## cubic cadmium polonide (CdPo) (space group F-43m)
r2SCAN meta-GGA results
theoretical density: 6.935 g/cm^3
mean nearest-neighbour distance: 2.924 Å
lattice constant a: 6.752 Å
Cd-site bond length averaged over the 4 nearest neighbours: 2.924 Å
expt.: density = 7.2 g/cm³ (sphalerite), a = 6.665 Å

## monoclinic Fe-Pt-Pd-Ni compound Fe2PtPd4Ni5 (space group Pm), +2.25% (001) biaxial strain, out-of-plane dimension fixed
MACE-MPA-0 (machine-learned potential) results
strain-induced change in total energy: 16.31 meV per atom
average in-plane normal stress (+ tensile, − compressive): 8.267 GPa

## tetragonal Pt-Co-Ga compound Pt4Co4Ga (space group I4/mmm)
DFT (PBEsol) results
S-wave velocity of the polycrystalline material: 2.532 km s⁻¹
ΘD (elastic): 358.4 K

## tetragonal ordered Cd0.4Zn0.6Se (space group I-4m2), biaxial ε∥ = +3.6%, (001) plane
r2SCAN meta-GGA results
harmonic mean of the directional hole effective masses: 0.283 m_e
strain-induced change in total energy: 11.71 meV per atom
average in-plane normal stress (+ tensile, − compressive): 2.016 GPa

## monoclinic Y-Ga compound Y5Ga4 (space group C2/m), with the lattice vectors of La5Ga4
r2SCAN meta-GGA results
DOS within ~0.2 eV of EF: 0.770 states/eV per atom

## monoclinic C2H4O2SSe (space group Pc), 1.5 GPa
rev-vdW-DF2 results
harmonic mean of the directional hole effective masses: 1.387 m_e

## 6H-barium ruthenate
DFT (PBEsol) results
cell volume per atom: 13 Å3/atom
expt.: BaRuO3 (R-3m): volume = 13.78 Å³/atom (diffraction)

## cubic Ba2ReNiO6 (barium rhenium nickel oxide) (space group Fm-3m)
DFT (PBEsol) results
remark: doubtful
Re-site bond length averaged over the 6 nearest neighbours: 1.911 Å